{"formula": "MnFeHfGa2", "sg": "I-4m2", "xc": "GGA-PBEsol", "remark": "without LO-TO splitting", "highest optical phonon frequency at Γ [cm⁻¹]": 296}
{"formula": "selenium hexafluoride", "sg": "Im-3m", "case": "at 6 GPa", "xc": "r2SCAN+D3(BJ)", "remark": "without LO-TO splitting", "highest optical phonon frequency at Γ [cm⁻¹]": 770}
{"formula": "magnesium chloride", "case": "two-dimensional crystal, -0.5% biaxial strain in its plane", "xc": "HSE06 hybrid DFT", "remark": "without LO-TO splitting", "highest optical phonon frequency at Γ [cm⁻¹]": 402}
{"formula": "Na4UO5", "sg": "I4/m", "case": "+2.25% uniaxial strain along [001]", "xc": "r2SCAN meta-GGA", "remark": "without LO-TO splitting", "highest optical phonon frequency at Γ [cm⁻¹]": 680}
{"formula": "C4H10N2S4", "sg": "P21/c", "xc": "r2SCAN+D3(BJ)", "remark": "without LO-TO splitting", "highest optical phonon frequency at Γ [cm⁻¹]": 3417}
{"formula": "In2AlP3", "sg": "Imm2", "case": "on the lattice of In2AlAs3", "xc": "GGA-PBEsol", "remark": "without LO-TO splitting", "highest optical phonon frequency at Γ [cm⁻¹]": 355}
{"formula": "Ca8Rh", "sg": "Fm-3m", "xc": "HISS", "remark": "without LO-TO splitting", "highest optical phonon frequency at Γ [cm⁻¹]": 208}
{"formula": "Cd2Pb2SSe3", "sg": "P3m1", "xc": "GGA-PBEsol", "remark": "without LO-TO splitting", "highest optical phonon frequency at Γ [cm⁻¹]": 218}
{"formula": "Ag5Al7", "sg": "Amm2", "xc": "EAM (force field)", "remark": "doubtful: it relaxed to a cell whose proportions differ from the given one's by over 8%; without LO-TO splitting", "highest optical phonon frequency at Γ [cm⁻¹]": 271}
{"formula": "LaMn3O4", "sg": "Pm-3n", "xc": "SevenNet-0 (machine-learned potential)", "remark": "without LO-TO splitting", "highest optical phonon frequency at Γ [cm⁻¹]": 371}
{"formula": "LaScAl2O6", "sg": "R32", "xc": "GGA-PBEsol", "remark": "without LO-TO splitting", "highest optical phonon frequency at Γ [cm⁻¹]": 760}
{"formula": "C8H6Te2", "sg": "P21/c", "xc": "rVV10", "remark": "without LO-TO splitting", "highest optical phonon frequency at Γ [cm⁻¹]": 3134}
{"formula": "TaPt2Ni", "sg": "Pmmn", "xc": "MACE-MPA-0 (machine-learned potential)", "remark": "without LO-TO splitting", "highest optical phonon frequency at Γ [cm⁻¹]": 193}
{"formula": "Ba6NiMn", "sg": "P-31c", "xc": "GGA-PBEsol", "remark": "not the ground state; without LO-TO splitting", "highest optical phonon frequency at Γ [cm⁻¹]": 118}
{"formula": "Zr4C", "sg": "Pm-3m", "xc": "GGA-PBEsol", "remark": "without LO-TO splitting", "highest optical phonon frequency at Γ [cm⁻¹]": 497}
{"formula": "BaTeBr6", "sg": "C2/m", "xc": "PET-MAD-S 1.6 (machine-learned potential)", "remark": "without LO-TO splitting", "highest optical phonon frequency at Γ [cm⁻¹]": 187}
{"formula": "tetragonal CHN", "sg": "I4mm", "case": "at 2 GPa", "xc": "vdW-DF-cx", "remark": "without LO-TO splitting", "highest optical phonon frequency at Γ [cm⁻¹]": 2836}
{"formula": "Mg4PtCu3", "sg": "P4/mmm", "xc": "GGA-PBEsol", "remark": "without LO-TO splitting", "highest optical phonon frequency at Γ [cm⁻¹]": 308}
{"formula": "In4B3N2As5", "sg": "R3m", "xc": "PET-OMat-S (machine-learned potential)", "remark": "without LO-TO splitting", "highest optical phonon frequency at Γ [cm⁻¹]": 1043}
{"formula": "Mn5Co6Ga", "sg": "Cmmm", "xc": "GGA-PBEsol", "remark": "without LO-TO splitting", "highest optical phonon frequency at Γ [cm⁻¹]": 315}
{"formula": "CaNiSb2", "sg": "P4/nmm", "xc": "SevenNet-0 (machine-learned potential)", "remark": "without LO-TO splitting", "highest optical phonon frequency at Γ [cm⁻¹]": 177}
{"formula": "Ba2YNbO6", "sg": "Fm-3m", "expt.": "highest zone-centre phonon = 806 cm⁻¹ (powder, Raman)", "xc": "GGA-PBEsol", "remark": "without LO-TO splitting", "highest optical phonon frequency at Γ [cm⁻¹]": 805}
{"formula": "BeCd2Te2Se", "sg": "Cm", "xc": "r2SCAN meta-GGA", "remark": "without LO-TO splitting", "highest optical phonon frequency at Γ [cm⁻¹]": 475}
{"formula": "Ni5Cu2Al7", "sg": "Cmmm", "xc": "PET-OMat-S (machine-learned potential)", "remark": "without LO-TO splitting", "highest optical phonon frequency at Γ [cm⁻¹]": 340}